| Formula | Space group | System | expt. | Theory | Remark | Result |
|---|---|---|---|---|---|---|
| ordered Mg0.5Zn0.5Te | #156 | -1.2% biaxial strain in the (0001) plane | - | LDA | - | harmonic mean of the directional hole effective masses 0.303 m₀; strain energy per atom 2.234 meV per atom; average of the two in-plane principal stresses (tension taken as positive) -1.008 GPa |
| Li18Pb5Si3 | #156 | - | - | PET-OMat-S (machine-learned potential) | - | wavenumber of the lowest-lying optical phonon at the Brillouin zone centre (negative if imaginary) 19.37 cm-1 |
| RuCo2Pt3Ni2 | #99 | - | - | PBEsol | - | N(E) within ~0.2 eV of EF 1.218 states/eV per atom; near-EF spin polarization -34.94 %; largest atomic spin magnetic moment 1.844 μ_B |
| YSc2N3 | #164 | - | - | PET-OMat-S (machine-learned potential) | - | wavenumber of the lowest-lying optical phonon at the Brillouin zone centre (negative if imaginary) 143.8 cm-1 |
| MgCdZn2Se4 | #156 | - | - | PBEsol | - | mass density 4.906 g/cm3; avg. NN distance rNN 2.486 Å; a-axis lattice constant 4.103 Å; unit-cell edge length c 27.09 Å; average Se-site bond length (4 nearest neighbors) 2.524 Å |
| BrF3 | Cmc21 | - | volume 16.07 Å³/atom (diffraction) | vdW-DF-C09 | doubtful: it relaxed to a cell whose proportions differ from the given one's by over 8% | volume 14.8 Å^3/atom |
| rutile HfO2 | #136 | - | HfO2 (P21/c): volume 11.53 Å³/atom (diffraction) | r2SCAN | - | volume 12.6 Å^3/atom |
| Ag3I2Br | #187 | - | - | PBEsol | - | me* 0.14 m₀ |
| NiSn4 | #68 | - | - | LDA | doubtful | N(E) within ~0.2 eV of EF 0.366 states/eV per atom |
| rutile GeO2 | #136 | +1.6% biaxial strain in the (001) plane | unstrained GeO2 (P42/mnm): volume 9.26 Å³/atom (diffraction) | MACE-MPA-0 (machine-learned potential) | - | volume 9.9 Å^3/atom |
| AlB3N3P | #25 | at 3 GPa | - | GFN1-xTB (tight binding) | - | volume 11.2 Å^3/atom |
| ZrN | P63/mmc | +1.6% biaxial strain in the (0001) plane | - | optB88-vdW | - | wavenumber of the lowest-lying optical phonon at the Brillouin zone centre (negative if imaginary) 161.3 cm-1 |
| AgNi2Al3 | #10 | - | - | r2SCAN | - | N(E) within ~0.2 eV of EF 0.297 states/eV per atom |
| HfTiSi4 | Amm2 | +2.4% uniaxial strain along [100] | - | r2SCAN | - | N(E) within ~0.2 eV of EF 0.217 states/eV per atom |
| MnFeGe | #194 | -1% biaxial strain in the (0001) plane | - | LDA | - | volume 11.2 Å^3/atom |
| In2Ga5P7 | R3m | +4.5% uniaxial strain along [1-100] | - | PBEsol | - | harmonic mean of the directional hole effective masses 0.202 m₀; strain energy per atom 15.15 meV per atom; uniaxial tensile stress (negative in compression) 5.047 GPa |